Simulation summary

Crystal, Symmetry, System, Theory, Remark, Result, experimental value
InZnAsSe, "R3m, rhombohedral", (01-18)-oriented surface, r2SCAN, -, surface energy 0.47 J/m2, -
TlCu2O2 (thallium copper oxide), "Pbcm, orthorhombic", -, r2SCAN, -, volume 15.2 Å³/atom, TlCu2O2 (Imma): volume 14.99 Å³/atom (diffraction)
YInTe2 (yttrium indium telluride), "R3m, rhombohedral", -, r²SCAN+rVV10, -, magnetic moment 0.00 μB/atom, -
Sr24Hf5ZrO36 (strontium hafnium zirconium oxide), "P-3, trigonal", -, r²SCAN0, -, volume 15.5 Å³/atom, -
GaAuCd2Se2S2, "Cm, monoclinic", -, r²SCAN+rVV10, -, magnetic moment 0.00 μB/atom, -
NiTh4S3 (nickel thorium sulfide), "I4/mmm, tetragonal", -, r²SCAN+rVV10, -, formation energy -1.68 eV/atom, -
Heusler Pd2MnSb, Fm-3m, -, r2SCAN, -, density 9.69 g/cm³; energy above competing phases 40 meV/atom; cohesive energy 3.94 eV/atom; states at Fermi level 0.32 per eV per atom, -
MgSbF5, Pnma, -, "a hybrid's calculation of manganese's light (HSE06 ΔSCF on r²SCAN+U's structure, scaled to measurement)", -, energy of Mn²⁺'s emission 2.089 eV, -
AgNd3SiS7, "P6_3, hexagonal", (10-10)-oriented surface, r²SCAN+rVV10, -, surface energy 0.82 J/m2, -
LiYSc2Te4 (lithium yttrium scandium telluride), "I4/mmm, tetragonal", -, r²SCAN+rVV10, -, volume 26.3 Å³/atom, -
Pd5InAs (palladium indium arsenide), "P4/mmm, tetragonal", -, r2SCAN, -, shear modulus 59 GPa; Young's modulus 158 GPa, -
Sc4Te5 (scandium telluride), "C2/m, monoclinic", -, r2SCAN, -, shear modulus 32 GPa; Young's modulus 79 GPa, -
ordered Zr0.2Ti0.8C, "I4/m, tetragonal", (001)-oriented surface, r2SCAN, "on (001), next to C", energy of H2's fragments side by side in r2SCAN -1.11 eV, -
intermetallic Sc4Ag3In, "R-3m, rhombohedral", -, r2SCAN, -, volume 20.6 Å³/atom, -
Ca5Ga6O14 (calcium gallium oxide), "Cmc2_1, orthorhombic", Zn in an interstitial position (Zn_i), "the study of a defect (r²SCAN, against HSE06's band edges, with one trapped carrier's self-interaction removed)", -, "defect's formation energy in mid-gap, under the growth that favours it -0.07 eV; interstitial's formation energy in mid-gap, from its element -0.07 eV", -
intermetallic Nb2ReOs, "Fm-3m, cubic", (211)-oriented surface, r2SCAN, -, work function 4.05 eV, -
NaSrFeF6 (sodium strontium iron fluoride), "P2_12_12_1, orthorhombic", (101)-oriented surface, r²SCAN+U, perhaps lowered by a distortion, surface energy 0.52 J/m2, -
stannite CdAg2GeSe4, "I-42m, tetragonal", (001)-oriented surface, r2SCAN, -, surface energy 0.23 J/m2, -
Mn2Ru4GaGe (manganese ruthenium gallium germanide), "R-3m, rhombohedral", -, r2SCAN, -, formation energy -0.36 eV/atom, -
AgCd2AlTe4 (silver cadmium aluminum telluride), "I-42m, tetragonal", -, HSE06+D3, -, magnetic moment 0.00 μB/atom, -
Nd7Ni5In6Ge3 (neodymium nickel indium germanide), "P-6, hexagonal", -, r2SCAN, -, volume 22.1 Å³/atom, -
AuInSe2 (gold indium selenide), "I-42m, tetragonal", "temperature: 300, doping: 20", a constant relaxation time in r²SCAN with spin-orbit coupling, -, Seebeck coefficient with 10²⁰ electrons per cm³ at 300 K from the bands alone -64 μV/K; Seebeck coefficient with 10²⁰ holes per cm³ at 300 K from the bands alone 215 μV/K, -
intermetallic Lu2NiIn2Sn4, "Cmmm, orthorhombic", "(130)-oriented surface, spin-restricted", r2SCAN, -, work function 4.28 eV, -
Pd4GeAs, "Pnma, orthorhombic", -, r2SCAN, -, density 10.34 g/cm³; energy above competing phases 0 meV/atom; cohesive energy 4.32 eV/atom; states at Fermi level 0.33 per eV per atom, -
cubic NbBaO3, -, -, r²SCAN+rVV10, -, density 6.76 g/cm³; energy above competing phases -25 meV/atom; cohesive energy 6.70 eV/atom; states at Fermi level 0.25 per eV per atom, -
Al2Cu2TeS3, "C2, monoclinic", -, "derived from HSE06, and from the study of doping limits (r²SCAN+rVV10, against HSE06's band edges)", -, span between the two doping limits 1.10 eV, -
Ca2AuP (calcium gold phosphide), "P2_1/m, monoclinic", -, r²SCAN+rVV10, -, formation energy -1.09 eV/atom, -
Li5Mn6O12 (lithium manganese oxide), "P1, triclinic", -, r²SCAN+U, -, largest atomic moment 3.30 μB; magnetisation 0.00 T; lead of parallel spins over the best other order -42 meV per magnetic atom, -
Sc5Sb4S, "I4/mmm, tetragonal", (110)-oriented surface, r2SCAN, -, work function 4.02 eV, -
Fe4Pd, Fmmm, (011) surface, r2SCAN, -, work function 4.30 eV, -
intermetallic YPdSn2, "Cmcm, orthorhombic", (010)-oriented surface, r2SCAN, -, surface energy 0.51 J/m2, -
Mg7Al22O40 (magnesium aluminum oxide), "Cm, monoclinic", -, HSE06, -, magnetic moment 0.00 μB/atom, -